Simulation summary

DFT-r2SCAN gives Ca₂Cu₃NaSb₃ (P6₃22) a volume per atom of 24 Å^3/atom.
r²SCAN+rVV10 predicts that KAgSe (P4/nmm) has a volume per atom of 25 Å^3/atom. Experimentally, it has a volume of 25.84 Å³/atom (diffraction).